Calculated properties

| crystal | symmetry | case | theory | cell volume per atom [Å^3/atom] | measured |
|---|---|---|---|---|---|
| SrYB2O6 | R-3 | - | rMS-RPBEl | 13.9 | - |
| In3ZnLaBa | P3m1 | - | PBEsol | 28.6 | - |
| GaSc2N3 | Cmcm | - | HSE06 | 10.7 | - |
| NaRb5S2Te | P4/mmm | - | HISS | 49.5 | - |
| GeSiC2 | P-6m2 | [11-20] axis strained uniaxially by +1% | r²SCAN+D3(BJ) | 15.1 | - |
| AuCaAs | Cmc2_1 | - | rev-vdW-DF2 | 22.4 | - |
| RhSc6P2 | P-62m | - | r²SCAN+D3(BJ)-ATM | 19.0 | - |
| Al5Rh3 | P-6m2 | - | rSCAN | 14.6 | - |
| Co2NbSi2 | I4/mmm | +1.6% biaxial strain in the (100) plane | r2SCAN | 12.8 | - |
| Y2H2O2SeS | Pm | - | PBEsol | 17.5 | - |
| ferroelectric NbLiO3 | R3c | (0001) biaxial strain, ε = +1% | PBEsol | 10.7 | unstrained NbLiO3 (R3c): volume = 10.55 Å³/atom (diffraction) |
| GaSrSi | I4_1md | - | PET-MAD-S 1.6 (machine-learned potential) | 23.3 | - |
| SrLa2SnO6 | R3 | at 4 GPa | r2SCAN | 15.1 | - |
| W5Cu | P4/mmm | - | PBEsol | 15.0 | - |
| ScLaAs | P4/nmm | - | HSE06 | 25.0 | - |
| MgTiNiCu | F-43m | - | r2SCAN | 13.8 | - |